We ran DFT-PBEsol on Pb2TiSnO6 (Pmm2) (shear strain of +3.38% between the [100] and [001] directions) and found that its hole effective mass (harmonic mean over directions) is 0.572 m₀, its strain energy per atom is 0.473 meV/atom and its σ_shear is 1.297 GPa.
We ran LAK on BaCaTi2O6 (Cmcm) and found that its ΔH_f is -3.42 eV atom⁻¹.
When KYZr2O6 (Amm2) is calculated with DFT-PBEsol, the electron effective mass m* is 1.14 m₀.
As measured, WSSe (P3m1) has an optical gap of 1.89 eV (film, 1 layer, 4 K, reflectance contrast and photoluminescence). We ran hybrid DFT (HSE06) on WSSe (P3m1) and found that its calculated band gap is 1.30 eV.
When CoPtPdNi (Pmmm) is calculated with DFT-PBEsol, the density of states N(E) averaged over approximately E_F ± 0.2 eV is 1.474 states/eV per atom, the mean magnitude of the group velocity on the Fermi surface is 2.651 10⁵ m/s, the spin polarisation in the vicinity of the Fermi level is -70.51 % and the largest single-site spin moment (m_max) is 1.974 μB.
Experimentally, InP (F-43m) has a Debye temperature of 321 K. When WZ InP is calculated with DFT-PBE, the Debye temperature (elastic) is 288.0 K.
We ran PET-OMat-S (machine-learned potential) on SbAl2PAs2 (Cm) (remark: without LO-TO splitting) and found that its maximum zone-center phonon frequency (no LO-TO splitting) is 441 cm⁻¹.
When rhombohedral Sb (R-3m) ((0001) in-plane biaxial strain of -1%) is calculated with DFT-PBE, the strain energy per atom is 1.842 meV/atom and the half-trace of the in-plane stress tensor (compression negative) is -0.865 GPa.
We ran PET-OMat-S (machine-learned potential) on Ga2PAs (Pmn21) (-2% biaxial strain in the (001) plane) and found that its strain energy per atom is 6.631 meV/atom and its half-trace of the in-plane stress tensor (compression negative) is -2.455 GPa.
When KLaSn2O6 (P4/mmm) (+1% uniaxial deformation along [001]) is calculated with PBE+D3, the calculated smallest direct gap is 1.682 eV.
We ran DFT-PBEsol on GaAl4Sb5 (Imm2) and found that its V/N is 29.2 Å³/atom.
Measurements on LiTaO3 (R3c) find a static permittivity of 43 (298 K). When ferroelectric LiTaO3 (R3c) is calculated with DFT-PBEsol, the static ε_r is 40.6.
When Pt3S2Se4 (C2/m) ((001) in-plane biaxial strain of -1.6%) is calculated with PBE+D3(BJ), the lattice parameter a is 6.314 Å, the unit-cell parameter b is 10.94 Å, the cell length c is 4.956 Å, the theoretical density is 9.366 g/cm³, the mean distance to the closest neighbouring atom is 2.445 Å and the minimum distance from S to its nearest neighbors is 2.398 Å.
We ran DFT (LDA) on Zn2SSe (P3m1) (at 2 GPa) and found that its lowest optical phonon frequency at Γ (imaginary shown as negative) is 31.09 cm⁻¹.
When Au4GeSiSb4 (Amm2) is calculated with DFT-PBEsol, the theoretical density is 9.935 g/cm³, the mean distance to the closest neighbouring atom is 2.604 Å, the lattice parameter a is 12.66 Å, the unit-cell parameter b is 3.119 Å, the cell length c is 11.64 Å and the average of the 9 shortest interatomic distances from the Ge site is 2.859 Å.
When Pd (Fm-3m) is measured, the plasma energy is 6.5 eV (crystalline, Drude fit). When fcc Pd is calculated with r²SCAN+rVV10, the density of states N(E) averaged over approximately E_F ± 0.2 eV is 2.053 states/eV per atom, the mean magnitude of the group velocity on the Fermi surface is 2.923 10⁵ m/s, the directionally averaged bare plasma frequency is 7.364 eV and the directionally averaged resistivity–mean free path product is 4.393 10⁻¹⁶ Ω m².
We ran PBE+D3(BJ) on Sb2Te3 (R-3m) (pressure: 1.5 GPa) and found that its ΔV/V_0 is -3.217 %.
When V7Cr3Si6 (P-62m) is calculated with DFT-PBE, the lattice parameter a is 7.073 Å and the cell length c is 4.816 Å.
When NiAg2Al3 (P4/mmm) (+1.5% equibiaxial strain in (001), other strain components zero) is calculated with DFT-PBE, the density of states N(E) averaged over approximately E_F ± 0.2 eV is 0.310 states/eV per atom, the strain energy per atom is 4.790 meV/atom and the half-trace of the in-plane stress tensor (compression negative) is 3.308 GPa.
When LiFeTiO4 (spinel, Fd-3m) is measured, the saturation moment per atom is 0.011 μB (not the sample quenched from 1000 C). We ran DFT-PBE on LiFeTiO4 (C2) and found that its total magnetic moment per atom is 0.00 μB per atom.
When zinc-blende SiGe (F-43m) is calculated with AM05 (remark: doubtful: it includes the strain energy of another functional's geometry), the ΔH_f is 0.02 eV atom⁻¹.
When chalcopyrite MgSiN2 (I-42d) is calculated with PET-OMAD-S+D3(BJ) (machine-learned potential), the ΔH_f is -1.38 eV atom⁻¹.
When SnPbSi4Ge6 (Pm) is calculated with PET-OMat-S (machine-learned potential), the V/N is 24.8 Å³/atom.
When CuSbF4 (Cmmm) (pressure: 8 GPa) is calculated with PW91, the V/N is 13.8 Å³/atom.